calcite-type manganese carbonate | SCAN | volume 10.1 Å³ per atom [lab value: volume = 10.32 Å³/atom (diffraction)]